Calculated properties

compound & space group & case & measured & theory & remark & result \\
\hline
Hf4CN2 & Cmme & - & - & r²SCAN & - & unit-cell parameter a 6.423 angstrom; lattice constant b 9.142 angstrom; lattice constant c 6.422 angstrom; density ρ 13.28 g/cm^3; mean nearest-neighbor separation 2.235 angstrom; minimum first-shell distance around Hf 2.185 angstrom \\
ZnF2 & Pbcn & - & ZnF2 (P42/mnm): band gap = 7.0 eV & PBE0@PBE & - & theoretical energy band gap 6.87 eV \\
In$_{5}$GaN$_{6}$ (indium gallium nitride) & No. 25 & - & - & optB88-vdW & doubtful: it includes the strain energy of another functional's geometry & heat of formation -0.22 eV per atom \\
Pb$_{2}$HfZrO$_{6}$ (lead hafnium zirconium oxide) & No. 123 & - & - & PBE & doubtful & electron band mass 0.26 m_e \\
Al$_{2}$PAs & No. 156 & - & - & GW (G₀W₀@PBE) & - & theoretical energy band gap 2.36 eV \\
SrAl$_{2}$Si$_{2}$ (strontium aluminum silicide) & No. 164 & under uniaxial strain of +2% in the [0001] direction & - & PBEsol & - & mean transverse strain ε$_{trans}$ -0.328 % \\
Sn$_{2}$AsF & No. 31 & at 1.5 GPa & - & LDA & - & volume 22.3 A^3/atom \\
RbKBrI & P4/mmm & +3.6% biaxial strain in the (001) plane & - & PBE0 & - & theoretical minimum vertical band gap 5.573 eV \\
Cs$_{2}$BiPb$_{3}$ intermetallic & No. 166 & - & - & SevenNet-l3i5 (machine-learned potential) & - & elastic modulus C$_{44}$ 6.71 GPa; ν$_{VRH}$ 0.362; polycrystalline longitudinal elastic wave velocity v$_{l}$ 2.121 km s⁻¹; isotropic aggregate V$_{S}$ 0.986 km s⁻¹; Debye temperature Θ$_{D}$ from the average sound velocity 96.85 K \\
Zn6SSe5 & P3m1 & - & - & PBEsol & - & compression modulus 67 GPa \\
Al$_{4}$Sb$_{3}$As & No. 215 & - & - & LDA & - & lowest zone-center optical phonon frequency (negative if imaginary) 69.15 1/cm \\
Ru$_{2}$Ni$_{2}$CuAl$_{5}$ intermetallic & No. 10 & under uniaxial strain of -2.4% in the [001] direction & - & PET-OMat-S (machine-learned potential) & - & volume 12.8 A^3/atom \\
Mn2NiAg & P4/mmm & - & - & rSCAN & - & near-Fermi-level density of states (DOS, window half-width ≈ 0.2 eV) 0.407 states/eV per atom; average electron speed at the Fermi level 5.181 10⁵ m/s; DOS spin polarization near E$_{F}$ -27.01 %; largest on-site spin moment 3.976 Bohr magnetons \\
BiScSe$_{2}$Te & No. 160 & - & - & PET-MAD-S 1.6+D3(BJ) (machine-learned potential) & - & volume 27.9 A^3/atom \\
WPtSi (tungsten platinum silicide) & No. 62 & - & - & LAK & doubtful: it includes the strain energy of another functional's geometry & heat of formation -0.22 eV per atom \\
GeSi$_{4}$C$_{5}$ & No. 119 & under uniaxial strain of +2.4% in the [110] direction & - & GFN1-xTB (tight binding) & - & strain-induced change in total energy 4.894 meV/atom; uniaxial stress (tension positive) 5.786 GPa \\
Ga4SeS3 & P3m1 & - & - & GW (G₀W₀@PBE) & - & theoretical energy band gap 2.22 eV \\
W2MoS6 & - & sheet, +2.4% uniaxial strain along a shortest lattice vector & - & GFN1-xTB (tight binding) & - & harmonic average of the effective mass of holes over crystal directions 1.046 m_e; strain-induced change in total energy 5.138 meV/atom; in-plane uniaxial stress (+ tensile, − compressive) 2.204 N/m \\
Li$_{2}$PdAl intermetallic & No. 216 & at the lattice parameters of Li$_{2}$AgAl & - & PET-MAD-S 1.6 (machine-learned potential) & - & lowest zone-center optical phonon frequency (negative if imaginary) 154.8 1/cm \\
Pb4As2O & I4/mmm & - & - & PBEsol & without LO-TO splitting & highest phonon wavenumber at q = 0 (without LO–TO splitting) 190 1/cm \\
β-manganese dioxide & - & +2.4% (001) biaxial strain, out-of-plane dimension fixed & unstrained MnO2 (rutile, P42/mnm): ordered moment = 2.34 μB (for Mn, neutron scattering) & PBEsol & doubtful: differences from other cells or methods may come from unequal k-meshes, smearings or other settings & largest on-site spin moment 2.190 Bohr magnetons \\
TaVN & P3m1 & on the lattice of TaNbN & - & revPBE & - & near-Fermi-level density of states (DOS, window half-width ≈ 0.2 eV) 0.562 states/eV per atom; average electron speed at the Fermi level 4.034 10⁵ m/s \\
tantalum disulfide & - & two-dimensional crystal, in-plane strain: +1.6%, biaxial & - & PBE & - & lowest zone-center optical phonon frequency (negative if imaginary) 210.8 1/cm \\
scheelite-type NaO$_{4}$I & - & at 3 GPa & NaO4I (scheelite structure, I41/a) at ambient pressure: static permittivity = 6.3 (polycrystal, 298 K) & PBE & - & ε(0) 8.9 \\